* manganese monogermanide (MnGe) in No. 191, collinear AFM, moments changing sign from one (0001) plane to the next: DFT-HSE06 volume per atom 17 Å^3/atom
* Sb4N6O in Pnnm: SevenNet-0 (machine-learned potential) volume per atom 22 Å^3/atom
* AlGaTeSSe in No. 7: DFT-PBEsol volume per atom 28 Å^3/atom
* SrCa$_3$O$_4$ in No. 221: WC volume per atom 15 Å^3/atom
* SbO$_2$IF$_8$ in No. 14, at 8 gigapascals: r2SCAN+D3(BJ)-ATM volume per atom 11 Å^3/atom [experiment: SbO2IF8 (P21/c) at ambient pressure: volume = 14.60 Å³/atom (diffraction)]
* Ca$_3$Ti$_2$O$_7$ in No. 36: PET-OMAD-S (machine-learned potential) volume per atom 12 Å^3/atom
* ScNaSnS$_4$ in No. 74: HISS volume per atom 23 Å^3/atom
* PdNiGe in No. 129: DFT-r2SCAN volume per atom 13 Å^3/atom
* C$_4$H$_8$N$_{10}$O$_8$ in No. 2, -1.6% (010) biaxial strain: r2SCAN+rVV10 volume per atom 9 Å^3/atom [experiment: unstrained C4H8N10O8 (P-1): volume = 9.79 Å³/atom (296 K, diffraction)]
* InPbI$_3$ in No. 63: AM05 volume per atom 40 Å^3/atom
* Hf$_4$ZrS$_6$Se$_4$ in No. 156, at 0.5 gigapascals: HSE06+D3 volume per atom 23 Å^3/atom
* UGeSe in No. 139, +1% strain applied along the [001] axis: PET-OMat-S (machine-learned potential) volume per atom 22 Å^3/atom [experiment: unstrained UGeSe (I4/mmm): volume = 21.87 Å³/atom (diffraction)]
* L21 FeCo$_2$Ge, +2% (001) biaxial strain: DFT-r2SCAN volume per atom 12 Å^3/atom
* SnTi$_3$C$_2$Se$_2$ in No. 156: SevenNet-0 (machine-learned potential) volume per atom 15 Å^3/atom
* Zr$_4$N$_5$ in No. 87, -0.8% (001) biaxial strain: DFT-PBEsol volume per atom 13 Å^3/atom
* silver aluminium telluride (AgAlTe$_2$) in No. 31: DFT-r2SCAN volume per atom 31 Å^3/atom [experiment: AgAlTe2 (I-42d): volume = 29.31 Å³/atom (diffraction)]
* MgTaRh$_2$ in No. 225: DFT-PBEsol volume per atom 15 Å^3/atom
* InAlB$_2$N$_4$ in No. 156: DFT (LDA) volume per atom 9 Å^3/atom
* Hg$_2$Ga$_3$AlIn$_2$ in No. 71: OFR2 volume per atom 21 Å^3/atom
* Ca$_4$ZnPb$_2$ in No. 166: PET-MAD-S 1.6 (machine-learned potential) volume per atom 31 Å^3/atom
* SnPt$_3$Se$_8$ in No. 12: rev-vdW-DF2 (remark: doubtful: it relaxed to a cell whose proportions differ from the given one's by over 8%) volume per atom 22 Å^3/atom
* PbGe$_3$Te$_4$ in No. 6: r2SCAN-L volume per atom 31 Å^3/atom
* sodium titanium disulfide (NaTiS$_2$) in No. 164: PET-OMat-S (machine-learned potential) volume per atom 19 Å^3/atom [experiment: NaTiS2 (R-3m): volume = 17.87 Å³/atom (diffraction)]
* alpha-TeVO$_4$: DFT-PBEsol volume per atom 12 Å^3/atom [experiment: volume = 13.41 Å³/atom (diffraction)]